First-principles data

When a sheet of GeAsSe (Pnna) (1 layer) is calculated with PBEsol+D3(BJ), the E_vac − E_VBM is 5.43 eV.
We ran PBE+D3 on ordered Cd0.4Zn0.6S0.6Te0.4(11-20) (R3m, no. 160) (film 6.1 angstroms in thickness) and found that its E_vac − E_VBM is 5.57 eV.
We ran GGA-PBEsol on GaAlO3(11-20) (R3c, no. 161) (film 4.9 angstroms in thickness) and found that its E_vac − E_VBM is 6.85 eV.
We ran DFT-LDA on a 2D sheet of α-stannous selenide (Pnma, no. 62) (4-layer) and found that its E_vac − E_VBM is 4.54 eV. When SnSe (orthorhombic (GeS-type, Pnma)) is measured, the ionisation energy is 4.92 eV ((100) face, XPS secondary cut-off).
When the (110) surface of SnSe2 (I-42d) (8.9 Å film) is calculated with HSE06@PBE, the E_vac − E_VBM is 6.80 eV.
We ran GGA-PBE on ordered Ga0.6Al0.4P(11-20) (R3m, no. 160) (film 7.8 angstroms in thickness) and found that its E_vac − E_VBM is 5.55 eV.
We ran WC on ordered ZnSe0.2Te0.8(11-20) (R3m, no. 160) (film 6.4 angstroms in thickness) and found that its E_vac − E_VBM is 5.38 eV.
When the (11-20) surface plane of indium gallium zinc oxide (InGaZnO4) (R3m, no. 160) (film 5.0 angstroms in thickness) is calculated with GGA-PBEsol, the E_vac − E_VBM is 5.86 eV.
We ran r²SCAN on the (111) surface of vacancy-ordered double perovskite Cs2TeCl6 (Fm-3m) (6.0 Å film) and found that its E_vac − E_VBM is 6.23 eV.
We ran GGA-PBEsol on GaB2As3(110) (Cmc21, no. 36) (film 10.7 angstroms in thickness) and found that its E_vac − E_VBM is 4.85 eV.
When the (0001) surface plane of yttrium sesquioxide (Y2O3) (R-3c, no. 167) (film 7.6 angstroms in thickness) is calculated with HSE06@PBE, the E_vac − E_VBM is 5.20 eV.
We ran r²SCAN on a sheet of Pt2SSe3 (Pm) (2 layers) (remark: doubtful) and found that its E_vac − E_VBM is 5.08 eV.
When the (001) surface plane of karrooite (magnesium dititanate) (film 10.1 angstroms in thickness) is calculated with RPBE, the E_vac − E_VBM is 5.70 eV.
When the (110) surface plane of silicon(IV) selenide (SiSe2) (I-42d, no. 122) (film 12.1 angstroms in thickness) is calculated with AM05, the E_vac − E_VBM is 6.13 eV.
We ran GGA-PBE on ordered Hg0.5Zn0.5Se0.5Te0.25S0.25(11-20) (R3m, no. 160) (film 10.7 angstroms in thickness) and found that its E_vac − E_VBM is 5.41 eV.
We ran optB88-vdW on the (100) surface of Zn5S2Se2Te (Imm2) (4.0 Å film) and found that its E_vac − E_VBM is 5.32 eV.
We ran HSE06@PBE on the (001) surface plane of plumbous fluoride (PbF2) (P41212, no. 92) (film 8.0 angstroms in thickness) and found that its E_vac − E_VBM is 7.48 eV.
When a 2D sheet of zirconium(IV) selenide (ZrSe2) (P63/mmc, no. 194) (2-layer) is calculated with GGA-PBE, the E_vac − E_VBM is 5.99 eV. Experiment gives ZrSe2 (P-3m1) an ionisation energy of 6.12 eV (single crystal, (001) face, photoemission).
When ordered InP0.5As0.5(11-20) (R3m, no. 160) (film 6.4 angstroms in thickness) is calculated with HSE, the E_vac − E_VBM is 5.43 eV.
When the (001) surface of moganite (SiO2) (C2/c) (10.3 Å film) is calculated with r²SCAN, the E_vac − E_VBM is 6.99 eV. Experiment gives SiO2 (amorphous) an ionisation energy of 9.4 eV.
When InGaAlAs3(11-20) (P3m1, no. 156) (film 4.1 angstroms in thickness) is calculated with GGA-PBEsol, the E_vac − E_VBM is 5.36 eV.
We ran PBE+D3(BJ) on a 2D sheet of WSSe (Cm, no. 8) (2-layer) (remark: doubtful) and found that its E_vac − E_VBM is 5.09 eV.
When antiferrodistortive strontium titanium trioxide(100) (film 5.5 angstroms in thickness) is calculated with GGA-PBEsol, the E_vac − E_VBM is 5.55 eV. In experiments on SrTiO3 (cubic perovskite, Pm-3m), the ionisation energy is 7.5 eV ((001) face, photoelectron spectroscopy).
We ran DFT-LDA on the (0001) surface of InGaO3 (R-3) (4.7 Å film) and found that its E_vac − E_VBM is 5.74 eV.
We ran PW91 on the (001) surface of MgO (Fm-3m) (12.8 Å film) and found that its E_vac − E_VBM is 5.28 eV. In the lab, MgO (Fm-3m) shows an ionisation energy of 6.7 eV (MIES).
We ran r2SCAN+D3(BJ) on a sheet of AgP2BiSe6 (R-3) (1 layer) (remark: doubtful) and found that its E_vac − E_VBM is 5.84 eV.
We ran HSE03 on a 2D sheet of aluminium nitride (AlN) and found that its E_vac − E_VBM is 5.97 eV.
When the (010) surface plane of dicalcium stannate (Ca2SnO4) (Pbam, no. 55) (film 9.7 angstroms in thickness) is calculated with PBE+rVV10L, the E_vac − E_VBM is 5.19 eV.
We ran GGA-PBEsol on ordered Ga0.75Al0.25As0.5P0.5(010) (Cm, no. 8) (film 3.9 angstroms in thickness) and found that its E_vac − E_VBM is 5.50 eV.
We ran GGA-PBE on ordered Mg0.5Zn0.5S0.5Se0.5(11-20) (P3m1, no. 156) (film 4.1 angstroms in thickness) and found that its E_vac − E_VBM is 6.32 eV.
When ordered Hf0.5Zr0.5O2(010) (P21/m, no. 11) (film 3.6 angstroms in thickness) is calculated with GGA-PBE, the E_vac − E_VBM is 6.21 eV.
When zinc blende indium monoantimonide(110) (F-43m, no. 216) (film 14.1 angstroms in thickness) is calculated with GGA-PBE, the E_vac − E_VBM is 4.52 eV. In the lab, the (110) surface of InSb (F-43m) shows an ionisation energy of 4.77 eV (single crystal, (110) face, photoelectric threshold).